First-principles data

At the DFT-LDA level, PtPdGeSi (Pm) ([100] axis strained uniaxially by -3%) shows a density of states within about 0.2 eV of the Fermi level of 0.251 states/eV per atom. According to LDA+U, BaCaVO4 (I4mm) has a density of states within about 0.2 eV of the Fermi level of 0.324 states/eV per atom, a spin polarisation near the Fermi level of 100 % and a largest spin moment on one atom of 1.040 μB. According to DFT (PBEsol), IrCo2 (P-3m1) ((0001)-plane biaxial strain: +0.8%) has a density of states within about 0.2 eV of the Fermi level of 0.975 states/eV per atom, a spin polarisation near the Fermi level of -20.09 %, a largest spin moment on one atom of 1.659 μB, an energy relative to the unstrained cell of 2.642 meV/atom and a mean in-plane stress, positive in tension of 4.490 GPa. According to DFT (PBE), body-centered cubic Ti has a density of states within about 0.2 eV of the Fermi level of 2.305 states/eV per atom and a mean Fermi velocity of 2.974 10⁵ m/s. At the DFT (PBEsol) level, double perovskite Ba2FeMoO6 (Fm-3m) (+1.5% strain along the [111] axis, no transverse cell relaxation) shows a density of states within about 0.2 eV of the Fermi level of 0.199 states/eV per atom, a spin polarisation near the Fermi level of -100 %, a largest spin moment on one atom of 3.695 μB, an energy relative to the unstrained cell of 2.253 meV/atom and a uniaxial stress, positive in tension of 3.983 GPa. In experiments on Ba2FeMoO6 (Fm-3m), the ordered moment is 4.1 μB (for Fe, give or take 0.1, at 10 K, by neutron diffraction, on a powder). At the DFT (PBEsol) level, HfNbSiO6 (Imm2) (on the lattice of HfNbTiO6) shows a density of states within about 0.2 eV of the Fermi level of 0.112 states/eV per atom. According to DFT-LDA, NbSnSe3Te (P3m1) has a density of states within about 0.2 eV of the Fermi level of 0.555 states/eV per atom. At the DFT (PBE) level, Sc (Im-3m) shows a density of states within about 0.2 eV of the Fermi level of 2.572 states/eV per atom, a mean Fermi velocity of 2.261 10⁵ m/s, a shear modulus (Hill average) of 9.97 GPa, a Young's modulus (Hill average) of 28.15 GPa, an elastic constant C11 of 53.70 GPa and an elastic constant C12 of 53.20 GPa. Measurements on Sc (hcp, P63/mmc) find a shear modulus of 28.8 GPa (polycrystal). Measurements on Sc (hexagonal, P63/mmc) find a Young's modulus of 74.4 GPa. At the rVV10 level, Si2SeCTe5 (P3m1) (remark: doubtful) shows a density of states within about 0.2 eV of the Fermi level of 0.156 states/eV per atom. According to r2SCAN meta-GGA, Zr3Ti2N5 (C2/m) (+6.75% shear strain between [001] and [010]) has a density of states within about 0.2 eV of the Fermi level of 0.384 states/eV per atom, an energy relative to the unstrained cell of 29.86 meV/atom and a shear stress of 12.73 GPa. At the DFT (PBE) level, SrCePdO4 (I4mm) (remark: doubtful) shows a density of states within about 0.2 eV of the Fermi level of 0.654 states/eV per atom. According to DFT (PBEsol), CoTiAl (I4mm) has a density of states within about 0.2 eV of the Fermi level of 0.940 states/eV per atom, a mean Fermi velocity of 2.336 10⁵ m/s, a shear modulus (Hill average) of 75.28 GPa, a Young's modulus (Hill average) of 194.3 GPa, an elastic constant C11 of 259.8 GPa and an elastic constant C12 of 85.60 GPa. At the DFT (PBE) level, RuBiFe2O6 (R3) (at 3 GPa) shows a density of states within about 0.2 eV of the Fermi level of 0.527 states/eV per atom, a spin polarisation near the Fermi level of -91.02 % and a largest spin moment on one atom of 3.438 μB. At the PW91 level, ordered Sn0.375Si0.625 (P3m1) shows a density of states within about 0.2 eV of the Fermi level of 0.066 states/eV per atom. According to DFT (PBE), Ti5C2N3 (R-3m) has a density of states within about 0.2 eV of the Fermi level of 0.289 states/eV per atom. According to WC, Bi2RuLaO6 (R3) has a density of states within about 0.2 eV of the Fermi level of 0.469 states/eV per atom, a spin polarisation near the Fermi level of -93.82 % and a largest spin moment on one atom of 0.731 μB. At the DFT (PBE) level, Au (Fm-3m) (+1.6% strain along the [001] axis, no transverse cell relaxation) shows a density of states within about 0.2 eV of the Fermi level of 0.296 states/eV per atom, a mean Fermi velocity of 13.23 10⁵ m/s, an energy relative to the unstrained cell of 2.096 meV/atom and a uniaxial stress, positive in tension of 2.327 GPa. According to rev-vdW-DF2, TaNbC2 (P-6m2) (+1.5% shear strain between [11-20] and [1-100]) has a density of states within about 0.2 eV of the Fermi level of 0.814 states/eV per atom and a mean Fermi velocity of 3.406 10⁵ m/s. At the DFT-LDA level, gamma-TiH (P4_2/mmc) (P = 2.5 GPa) shows a density of states within about 0.2 eV of the Fermi level of 0.582 states/eV per atom and a mean Fermi velocity of 2.571 10⁵ m/s. At the r2SCAN meta-GGA level, Co5Ag2Cu (P3m1) shows a density of states within about 0.2 eV of the Fermi level of 0.572 states/eV per atom, a spin polarisation near the Fermi level of -53.91 % and a largest spin moment on one atom of 1.969 μB. According to r2SCAN meta-GGA, FeB-type TiSi (Pnma) (-1.5% uniaxial strain along [010]) has a density of states within about 0.2 eV of the Fermi level of 0.288 states/eV per atom, an energy relative to the unstrained cell of 2.539 meV/atom and a uniaxial stress, positive in tension of -3.479 GPa. According to revPBE, C15 ZrMn2 (Fd-3m) has a density of states within about 0.2 eV of the Fermi level of 1.061 states/eV per atom, a spin polarisation near the Fermi level of 43.09 % and a largest spin moment on one atom of 0.948 μB. According to PW91, Cr3GaP (Pm-3m) has a density of states within about 0.2 eV of the Fermi level of 0.828 states/eV per atom, a spin polarisation near the Fermi level of -27.31 % and a largest spin moment on one atom of 1.796 μB. At the DFT (PBE) level, Nb3CN2 (P-3m1) shows a density of states within about 0.2 eV of the Fermi level of 0.451 states/eV per atom. At the DFT (PBEsol) level, NiCuAl2 (P2/m) ((001)-plane biaxial strain: +0.5%) shows a density of states within about 0.2 eV of the Fermi level of 0.363 states/eV per atom, a mean Fermi velocity of 6.701 10⁵ m/s, an energy relative to the unstrained cell of 0.573 meV/atom and a mean in-plane stress, positive in tension of 1.466 GPa. According to r2SCAN meta-GGA, As (Cmce) ([001] axis strained uniaxially by -1.5%) has a density of states within about 0.2 eV of the Fermi level of 0.065 states/eV per atom. At the DFT (PBEsol) level, SbIn (C2/m) (at the lattice parameters of AgIn) shows a density of states within about 0.2 eV of the Fermi level of 0.479 states/eV per atom, a mean Fermi velocity of 13.94 10⁵ m/s, a Drude plasma energy (mean over directions) of 12.18 eV and a resistivity times mean free path, ρλ (mean over directions) of 5.306 10⁻¹⁶ Ω m². At the DFT (PBEsol) level, AlB2-type YB2 (P6/mmm) ((0001)-plane biaxial strain: +1%) shows a density of states within about 0.2 eV of the Fermi level of 0.325 states/eV per atom and a mean Fermi velocity of 6.023 10⁵ m/s. According to r2SCAN meta-GGA, Nb2N3 (P-3m1) has a density of states within about 0.2 eV of the Fermi level of 0.367 states/eV per atom. According to DFT (PBE), ZrIr4Hg (F-43m) has a density of states within about 0.2 eV of the Fermi level of 0.884 states/eV per atom. At the DFT-LDA level, CoV2RuO6 (R3) ((0001)-plane biaxial strain: +1%) shows a density of states within about 0.2 eV of the Fermi level of 0.584 states/eV per atom, a spin polarisation near the Fermi level of 93.75 % and a largest spin moment on one atom of 1.101 μB. At the DFT (PBE) level, PtNi3Ge4 (Pm) ((100)-plane biaxial strain: +0.75%) shows a density of states within about 0.2 eV of the Fermi level of 0.331 states/eV per atom.